DFT results

r2SCAN run on IrCuZn6 in Pmm2, Ni substituting for Cu, 1 in 4 finished: lattice constant a = 4.255 Å, b-axis lattice constant = 5.282 Å, lattice constant c = 4.762 Å, mean dopant-site bond length (CN = 12) = 2.630 Å, ΔV_atom/V_atom = -0.505 %
PBEsol run on ZrIrPt₂ in #123, Hf-on-Zr substitution, 1 in 8 finished: DOS within ~0.4 eV of E_F = 0.524 states/eV per atom
PET-OMat-S (machine-learned potential) run on Be₆NiZn(112̄0) surface in #166, 9.2 Å film finished: specific surface energy = 1.50 J/m²
r2SCAN run on Sr₂SiS₄ in #11, I-on-S substitution (site 2 of 3), 1 in 16 finished: net magnetic moment of the simulation cell (spin only) = 1 μB, largest on-site spin moment = 0.230 μB
r2SCAN run on Ti₂GeSi₃(110) surface in #25, 4.5 Å film finished: DOS within ~0.2 eV of E_F = 0.535 states/eV per atom
rVV10 run on BaPb2C2O6F2 in R-3m, sheet, 3 layers finished: electron affinity χ = 1.58 eV
HSEsol run on ZrNi₂Sn(101̄0) surface in #194, 11.0 Å film finished: WF = 3.65 eV
CAM-B3LYP run on Pb₄Sn₄Se₂TeS₅ in #71 finished: computed bandgap energy = 2.24 eV
PBEsol run on SrCoGe₂(112̄0) surface in #166, 8.0 Å film finished: mean nearest-neighbor separation = 2.549 Å, distance between the top and bottom atomic planes of the slab = 6.386 Å, minimum atomic pair distance r_min = 2.323 Å
PBEsol run on Sc₃PdO(100) surface in #140, 9.0 Å film finished: DOS within ~0.2 eV of E_F = 0.945 states/eV per atom
PBEsol run on Pd3Ge in Pnma, (010) surface, 11.6 Å film finished: WF = 4.68 eV
v2-sregTM run on Sr₄Ir₂O₉ in #164 finished: magnetic moment = 0.27 Bohr magnetons per atom
MGGAC run on Ga3NAsSb in Imm2, (100) surface, 11.2 Å film finished: computed bandgap energy = 0.00 eV
HSE06 run on ScBiS2 in C2/c finished: computed bandgap energy = 0.00 eV
PBEsol run on Ti₃Ru₂Sn₃(101̄0) surface in #189, 18.8 Å film finished: specific surface energy = 1.85 J/m²
N12 run on Zr2NiP2 in P63/mmc, (11-20) surface, 7.5 Å film finished: DOS within ~0.2 eV of E_F = 0.624 states/eV per atom
r2SCAN run on K4RuN6O12 in R-3 finished: lattice constant a = 7.411 Å, lattice constant c = 22.30 Å [expt.: a = 7.567, c = 22.206 Å (diffraction)]
HSE06+D3(BJ) run on HfNbSn₂S₈ in #6, two-dimensional crystal, 1 layer finished: WF = 5.76 eV
MACE-MPA-0 (machine-learned potential) run on ScHfN₂ in #123, Bi-on-Hf substitution, 1 in 8 finished: energy of substitution = 7.78 eV
SG4 run on CaYAgCu in #216, Zn-on-Ag substitution, 1 in 8 finished: DOS within ~0.4 eV of E_F = 0.695 states/eV per atom
r²SCAN+D3(BJ)-ATM run on Sn₃Ge₂Si₇ in #156, neutral missing Sn atom (site 3 of 3), 48-atom cell finished: computed energy gap between occupied and unoccupied states = 0.000 eV
r2SCAN run on BaSrPt4GeSb3 in I212121 finished: formation energy from the elements = -0.87 eV per atom
rMS-RPBEl run on LaY₄As₅(100) surface in #12, 11.9 Å film finished: electron affinity χ = 3.66 eV
r2SCAN run on SrVCoP2 in I-4m2, (100) surface, 5.7 Å film (remark: doubtful) finished: WF = 3.53 eV
r2SCAN run on ZnVO₃(010) surface in #63, 5.1 Å film finished: electron affinity χ = 4.42 eV
MACE-MPA-0 (machine-learned potential) run on In₄Ga₂N₅As in #1, neutral Ga-on-In antisite defect (site 1 of 4), 24-atom cell, from the pure elements finished: formation energy E_f = -0.84 eV
PET-OMat-S (machine-learned potential) run on MnFeAs in #216 finished: polycrystalline longitudinal elastic wave velocity v_l = 5.877 km s⁻¹, polycrystalline shear wave velocity = 2.914 km s⁻¹, elastic Debye temperature θ_D = 407.7 K
LDA run on BiSbSTe₂ in #1, neutral missing Sb atom (6-fold site), 30-atom cell finished: computed widest gap in the density of states around E_F = 0.467 eV, computed energy gap between occupied and unoccupied states = 0.000 eV
r2SCAN run on Ag₂SeO₄ in #70 finished: computed minimum direct energy gap = 1.105 eV
r2SCAN run on Au₅In(110) surface in #10, 8.5 Å film (remark: doubtful: the cells may differ in a second way, such as a distortion that only some of them made, so their differences needn't come from the stated change) finished: specific surface energy = 0.73 J/m²
r2SCAN run on BaInSb(001) surface in #62, 9.9 Å film finished: mean nearest-neighbor separation = 3.138 Å, distance between the top and bottom atomic planes of the slab = 8.985 Å, minimum atomic pair distance r_min = 2.923 Å
r2SCAN run on NiCo2Ge2 in P-6m2, (11-20) surface, 7.7 Å film (remark: not the ground state) finished: WF = 4.87 eV